Computed values

Compound, Symmetry, Functional, Result, experiment
TlCd2InF8, P2/m, r2SCAN shifted to the HSE06 gap, refractive index extrapolated to infinite wavelength 1.65; ε∞ 2.72; index of refraction at 589 nm 1.69; Δn(λ → ∞) 0.041; birefringence Δn at 589 nm 0.050; νd 24, -
K2SbB3O8, P21/c, r2SCAN shifted to the HSE06 gap, refractive index extrapolated to infinite wavelength 1.63; ε∞ 2.65; index of refraction at 589 nm 1.64; Δn(λ → ∞) 0.051; birefringence Δn at 589 nm 0.054; νd 63, -
Li4Cr3Sn2V3O16, P1, r2SCAN+U shifted to the HSE06 gap, refractive index extrapolated to infinite wavelength 2.12; ε∞ 4.49; index of refraction at 589 nm 2.32; Δn(λ → ∞) 0.182; birefringence Δn at 589 nm 0.468; direct optical absorption onset E_onset at 1 μm⁻¹ 2.21 eV, -
YCoB5O10, P21/c, r2SCAN+U shifted to the HSE06 gap, refractive index extrapolated to infinite wavelength 1.75; ε∞ 3.06; index of refraction at 589 nm 1.76; Δn(λ → ∞) 0.038; birefringence Δn at 589 nm 0.039; νd 70, -
C11H6AgNO4, P-1, r2SCAN+rVV10 shifted to the HSE06 gap, refractive index extrapolated to infinite wavelength 1.93; ε∞ 3.73; index of refraction at 589 nm 2.02; Δn(λ → ∞) 0.505; birefringence Δn at 589 nm 0.609; νd 14, -
Na2TeI6, R-3, r2SCAN shifted to the HSE06 gap+SOC, refractive index extrapolated to infinite wavelength 2.58; ε∞ 6.67; index of refraction at 589 nm 3.33; Δn(λ → ∞) 0.058; birefringence Δn at 589 nm 0.118; direct optical absorption onset E_onset at 1 μm⁻¹ 2.26 eV, -
Cm2SeCl4, C2/c, r2SCAN+rVV10 shifted to the HSE06 gap, refractive index extrapolated to infinite wavelength 2.10; ε∞ 4.42; index of refraction at 589 nm 2.16; Δn(λ → ∞) 0.074; birefringence Δn at 589 nm 0.086; νd 26, -
Na2SrBr4, Imma, r2SCAN+rVV10 shifted to the HSE06 gap, refractive index extrapolated to infinite wavelength 1.65; ε∞ 2.73; index of refraction at 589 nm 1.68; Δn(λ → ∞) 0.014; birefringence Δn at 589 nm 0.015; νd 36, -
Eu3MgTa2O9, P-3m1, r2SCAN shifted to the HSE06 gap, refractive index extrapolated to infinite wavelength 2.23; ε∞ 4.99; index of refraction at 589 nm 2.65; Δn(λ → ∞) 0.005; birefringence Δn at 589 nm 0.080; direct optical absorption onset E_onset at 1 μm⁻¹ 2.05 eV, -
Cs2HgCdF6, Fm-3m, r2SCAN shifted to the HSE06 gap, refractive index extrapolated to infinite wavelength 1.61; ε∞ 2.61; index of refraction at 589 nm 1.63; νd 49; direct optical absorption onset E_onset at 1 μm⁻¹ 5.45 eV; theoretical excess of the optical onset over the energy gap 1.74 eV, -
VHTe2, R3m, r2SCAN+rVV10 shifted to the HSE06 gap, refractive index extrapolated to infinite wavelength 3.99; ε∞ 15.9; index of refraction at 589 nm 4.74; Δn(λ → ∞) 0.731; birefringence Δn at 589 nm 0.866; direct optical absorption onset E_onset at 1 μm⁻¹ 1.74 eV, -
BaSrYSbO6, P222, r2SCAN shifted to the HSE06 gap, refractive index extrapolated to infinite wavelength 1.90; ε∞ 3.61; index of refraction at 589 nm 1.93; Δn(λ → ∞) 0.003; birefringence Δn at 589 nm 0.003; νd 47, -
GaF3, Cmcm, r2SCAN shifted to the HSE06 gap, refractive index extrapolated to infinite wavelength 1.40; ε∞ 1.96; index of refraction at 589 nm 1.41; Δn(λ → ∞) 0.001; birefringence Δn at 589 nm 0.001; νd 99, "GaF3 (R-3c): refractive index = 1.457 (at 589 nm, only one index listed)"
Cs3Pm2TbSe6, C2/m, r2SCAN+rVV10 shifted to the HSE06 gap, refractive index extrapolated to infinite wavelength 2.29; ε∞ 5.24; index of refraction at 589 nm 2.44; Δn(λ → ∞) 0.084; birefringence Δn at 589 nm 0.120; νd 9.9, -
Y4Ga2O9, Pbcn, r2SCAN shifted to the HSE06 gap, refractive index extrapolated to infinite wavelength 1.87; ε∞ 3.49; index of refraction at 589 nm 1.90; Δn(λ → ∞) 0.037; birefringence Δn at 589 nm 0.039; νd 45, -
cubic double perovskite Sr2MgMoO6, -, r2SCAN shifted to the HSE06 gap, refractive index extrapolated to infinite wavelength 2.16; ε∞ 4.67; index of refraction at 589 nm 2.26; νd 16; direct optical absorption onset E_onset at 1 μm⁻¹ 3.66 eV; theoretical excess of the optical onset over the energy gap 0.26 eV, -
NaGdTiO4, P4/nmm, r2SCAN shifted to the HSE06 gap, refractive index extrapolated to infinite wavelength 2.00; ε∞ 4.02; index of refraction at 589 nm 2.05; Δn(λ → ∞) 0.065; birefringence Δn at 589 nm 0.063; νd 33, -
Cs4TlPu3O12, C2/m, r2SCAN shifted to the HSE06 gap, refractive index extrapolated to infinite wavelength 2.22; ε∞ 4.91; index of refraction at 589 nm 2.40; Δn(λ → ∞) 0.058; birefringence Δn at 589 nm 0.122; direct optical absorption onset E_onset at 1 μm⁻¹ 2.52 eV, -
BiInGeO5, C2/c, r2SCAN shifted to the HSE06 gap, refractive index extrapolated to infinite wavelength 2.09; ε∞ 4.37; index of refraction at 589 nm 2.15; Δn(λ → ∞) 0.046; birefringence Δn at 589 nm 0.045; νd 24, -
K2Tl3GaBr6, C2/m, r2SCAN+rVV10 shifted to the HSE06 gap, refractive index extrapolated to infinite wavelength 2.03; ε∞ 4.13; index of refraction at 589 nm 2.13; Δn(λ → ∞) 0.017; birefringence Δn at 589 nm 0.018; νd 13, -
CrThO4(IO3)2, P212121, r2SCAN shifted to the HSE06 gap, refractive index extrapolated to infinite wavelength 2.08; ε∞ 4.35; index of refraction at 589 nm 2.16; Δn(λ → ∞) 0.119; birefringence Δn at 589 nm 0.132; νd 20, -
CaErAgTe3, P21/m, r2SCAN+rVV10 shifted to the HSE06 gap, refractive index extrapolated to infinite wavelength 2.90; ε∞ 8.42; index of refraction at 589 nm 3.35; Δn(λ → ∞) 0.066; birefringence Δn at 589 nm 0.194; direct optical absorption onset E_onset at 1 μm⁻¹ 1.78 eV, -
Tl2Mg3Br8, C2/m, r2SCAN+rVV10 shifted to the HSE06 gap, refractive index extrapolated to infinite wavelength 1.90; ε∞ 3.62; index of refraction at 589 nm 1.95; Δn(λ → ∞) 0.074; birefringence Δn at 589 nm 0.086; νd 25, -
C13H11FO4, P-1, r2SCAN+rVV10 shifted to the HSE06 gap, refractive index extrapolated to infinite wavelength 1.76; ε∞ 3.09; index of refraction at 589 nm 1.83; Δn(λ → ∞) 0.430; birefringence Δn at 589 nm 0.539; νd 13, -
BaSnO3, R-3m, r2SCAN shifted to the HSE06 gap, refractive index extrapolated to infinite wavelength 1.91; ε∞ 3.66; index of refraction at 589 nm 1.95; Δn(λ → ∞) 0.024; birefringence Δn at 589 nm 0.025; νd 38, "BaSnO3 (Pm-3m): refractive index = 2.07 (single crystal, at 800 nm, melt-grown, ellipsometry); BaSnO3 (cubic perovskite, Pm-3m): electronic permittivity = 4.3 (single crystal, 300 K, spectroscopic ellipsometry)"
HgH2SCl2, Cmc21, r2SCAN+rVV10 shifted to the HSE06 gap, refractive index extrapolated to infinite wavelength 2.00; ε∞ 4.01; index of refraction at 589 nm 2.07; Δn(λ → ∞) 0.144; birefringence Δn at 589 nm 0.156; νd 20, -
alpha-MnO2, -, r2SCAN+U shifted to the HSE06 gap, refractive index extrapolated to infinite wavelength 2.45; ε∞ 5.99; index of refraction at 589 nm 2.61; Δn(λ → ∞) 0.162; birefringence Δn at 589 nm 0.168; νd 11, "MnO2 (pyrolusite, P42/mnm): refractive index = 2.4 (at 589 nm)"
Ba2Si5N8, Pmn21, r2SCAN shifted to the HSE06 gap, refractive index extrapolated to infinite wavelength 2.09; ε∞ 4.37; index of refraction at 589 nm 2.14; Δn(λ → ∞) 0.015; birefringence Δn at 589 nm 0.017; νd 35, -
Rb3NaCe2Te6, C2/m, r2SCAN shifted to the HSE06 gap+SOC, refractive index extrapolated to infinite wavelength 2.63; ε∞ 6.94; index of refraction at 589 nm 2.55; Δn(λ → ∞) 0.312; birefringence Δn at 589 nm 0.046; direct optical absorption onset E_onset at 1 μm⁻¹ 1.35 eV, -
Li2CdI4, I-4, r2SCAN+rVV10 shifted to the HSE06 gap, refractive index extrapolated to infinite wavelength 1.94; ε∞ 3.76; index of refraction at 589 nm 2.00; Δn(λ → ∞) 0.008; birefringence Δn at 589 nm 0.010; νd 20, -
CuHgSeCl, Pbam, r2SCAN shifted to the HSE06 gap, refractive index extrapolated to infinite wavelength 2.56; ε∞ 6.56; index of refraction at 589 nm 2.99; Δn(λ → ∞) 0.374; birefringence Δn at 589 nm 0.757; direct optical absorption onset E_onset at 1 μm⁻¹ 1.92 eV, -
NaTlBeCl4, P21/m, r2SCAN+rVV10 shifted to the HSE06 gap, refractive index extrapolated to infinite wavelength 1.80; ε∞ 3.24; index of refraction at 589 nm 1.83; Δn(λ → ∞) 0.046; birefringence Δn at 589 nm 0.051; νd 35, -